SnSc₂MgO₆ (space group R3, no. 146) was studied in r²SCAN, where its static dielectric constant equals 14.0.
MnVP₂O₈F₂ (space group P1̄, no. 2) was studied in r2SCAN+U and HSE06, where its static dielectric constant equals 17.0.
inverse spinel In₂NiS₄ (space group Imma, no. 74) was studied in r2SCAN and PBEsol+U, where its static dielectric constant equals 13.9.
Within r2SCAN and r2SCAN+rVV10, Hf₅Ba₆S₁₆ (space group I4/mmm, no. 139) is found to have a static dielectric constant of 53.3.
CaLu2O4 (space group Pnma) was studied in r²SCAN, where its static dielectric constant equals 29.6.
Within r2SCAN and r2SCAN+rVV10, Sr₂BaTe₃ (space group Immm, no. 71) is found to have a static dielectric constant of 10.7.
BaSr(O2)2 (space group C2/m) was studied in r²SCAN, where its static dielectric constant equals 16.7.
Within r2SCAN and r2SCAN+rVV10, La(H₂PO₂)₃·H₂O (space group P1̄, no. 2) is found to have a static dielectric constant of 5.9.
ScY₇O₁₂ (space group C2/c, no. 15) was studied in r²SCAN, where its static dielectric constant equals 13.5.
Within r²SCAN, Bi₂Ni₄Ti₃Sb₂ (space group I4̄2m, no. 121) is found to have a static dielectric constant of 26.8.
Within r2SCAN+U and HSE06, monoclinic WCoSr₂O₆ is found to have a static dielectric constant of 20.6. Measurements on WCoSr2O6 (I4/m) find a static permittivity of 21.2 (ceramic, at 7.72 GHz).
Y₂VO₈As (space group I4̄m2, no. 119) was studied in r²SCAN, where its static dielectric constant equals 10.2.
Cd₃SeS₂ (space group Fdd2, no. 43) was studied in r2SCAN and r2SCAN+rVV10, where its static dielectric constant equals 9.3.
Within r2SCAN and r2SCAN+rVV10, SrCl₂·2H₂O (space group C2/c, no. 15) is found to have a static dielectric constant of 6.7.
Within r²SCAN, BaSe₂O₅ (space group P2₁/c, no. 14) is found to have a static dielectric constant of 9.4.
Within r²SCAN, ScP3O9 (space group Cc) is found to have a static dielectric constant of 6.3.
Within r²SCAN, SnZn₂GeN₄ (space group Pmn2₁, no. 31) is found to have a static dielectric constant of 11.1.
Within r²SCAN, Li2SrTa2O7 (space group Cmcm) is found to have a static dielectric constant of 48.3. Measurements on it find a static permittivity of 24.2 (powder, microwave dielectric measurement).
Within r²SCAN, Ca₆SeS₅ (space group C2/m, no. 12) is found to have a static dielectric constant of 11.0.
Within r2SCAN and HSE06, Cu₂AsPO₇ (space group Cm, no. 8) is found to have a static dielectric constant of 8.6.
Within r²SCAN, PtMgSr₃O₆ (space group R3̄c, no. 167) is found to have a static dielectric constant of 11.7.
Within r²SCAN, PrAs₂ (space group P2₁/c, no. 14) is found to have a static dielectric constant of 23.5.
MnK₆S₄ (space group P6₃mc, no. 186) was studied in r2SCAN+rVV10 and HSE06, where its static dielectric constant equals 6.5.
Within r²SCAN, NbLi₃O₄ (space group I4̄3m, no. 217) is found to have a static dielectric constant of 17.3. In experiments on NbLi3O4 (I-43m), the static permittivity is 15.8 (polycrystal, microwave dielectric measurement).
SnMgAg₂Se₄ (space group I4̄2m, no. 121) was studied in r2SCAN and r2SCAN+rVV10, where its static dielectric constant equals 9.9.
Within PBEsol+U, Ca2CuO2F2 (space group I4/mmm) is found to have a static dielectric constant of 12.8.
WCaF₆ (space group R3̄, no. 148) was studied in r2SCAN+U and HSE06, where its static dielectric constant equals 5.1.
Within r2SCAN+rVV10 and HSE06, C₈H₁₀Br₂MnN₄O₂ (space group C2/c, no. 15) is found to have a static dielectric constant of 5.0.
CrInBi₂O₆ (space group P2₁/c, no. 14) was studied in r2SCAN+U and HSE06, where its static dielectric constant equals 76.0.
ZnAs (space group Pbca, no. 61) was studied in r²SCAN, where its static dielectric constant equals 23.0.
Within r2SCAN and r2SCAN+rVV10, In₇S₁₀ (space group R32, no. 155) is found to have a static dielectric constant of 10.7.
Ba2Mn2O5 (space group Pbam) was studied in r2SCAN+U and HSE06, where its static dielectric constant equals 16.2.